Crystal	Symmetry	Case	experiment	Theory	Remark	Result
NbOBrI₂	C2/m	1 GPa	-	HSE06+D3	-	calculated E_gap 1.47 eV
Hf₂NbMo₃	R3̄m	-	-	PBEsol+D3(BJ)	-	ΔEf -0.11 eV atom⁻¹
YLuSi2	Amm2	-	-	HSE06	doubtful: differences from other cells or methods may come from unequal k-meshes, smearings or other settings	D(E) averaged from about 0.2 eV below to about 0.2 eV above EF 0.403 states/eV per atom
Ni₂In	P3̄m1	-	-	PET-OMat-S (machine-learned potential)	-	total energy with respect to the P63/mmc structure -20.94 meV per atom
As2Se3	C2/m	at 4.5 GPa	As2Se3 (phase not stated) at ambient pressure: electron mass = 0.36 m_e	HSE06+D3	-	effective mass of electrons 0.20 m_0
Os2BC3	Fmm2	-	-	LDA	-	D(E) averaged from about 0.4 eV below to about 0.4 eV above EF 0.384 states/eV per atom
TaVSi₃C₅	P3m1	-	-	r²SCAN	-	calculated E_gap 0.00 eV
B2 iron monoaluminide	-	+2% [110] uniaxial strain	unstrained FeAl (Pm-3m): ordered moment = 0 μB (for Fe)	LDA	-	D(E) averaged from about 0.2 eV below to about 0.2 eV above EF 1.154 states/eV per atom; mean Fermi speed 3.058 10⁵ m/s; near-EF spin polarization -66.38 %; maximum local spin moment 0.666 μ_B
BaCaPBr	R-3m	-	-	HSE06	doubtful: it includes the strain energy of another functional's geometry	ΔEf -1.69 eV atom⁻¹
Ga2F3	C2/m	at 16 GPa	-	HSE06	-	lattice parameter a 12.88 Å; unit-cell parameter b 3.861 Å; unit cell dimension c 5.071 Å; calculated density 5.504 g/cm³; average nearest-neighbor distance 2.010 Å; d_min(F–first shell) 1.931 Å
In₄Ga₂Se₅S	P3m1	2 GPa	-	r2SCAN+D3(BJ)	-	calculated E_gap 0.88 eV
CaAsO₃	R3̄	-	-	GGA-PBEsol	-	calculated minimum vertical band gap 1.909 eV
C₂₆H₈Br₂F₁₄N₂O₄	P1̄	0.5 GPa	C26H8Br2F14N2O4 (P-1) at ambient pressure: volume = 11.57 Å³/atom (100 K, diffraction)	rVV10	-	cell volume per atom 10.9 Å³/atom
Sc₂FeCo	P4/mmm	-	-	GGA-PBEsol	-	calculated density 5.840 g/cm³; average nearest-neighbor distance 2.662 Å; lattice parameter a 3.074 Å; unit cell dimension c 6.159 Å; average of the 8 shortest interatomic distances from the Sc site 2.664 Å
Mn3GeN2	P63/mmc	-	-	AM05+SOC	-	D(E) averaged from about 0.4 eV below to about 0.4 eV above EF 0.718 states/eV per atom; maximum local spin moment 3.084 μ_B; maximum absolute local orbital moment 0.007 μ_B
ordered Al₀.₅In₀.₅Bi₂Se₄	P2/m	+2% [100] uniaxial strain	-	GGA-PBEsol	doubtful: it relaxed to a cell whose proportions differ from the given one's by over 8%	cell volume per atom 26.0 Å³/atom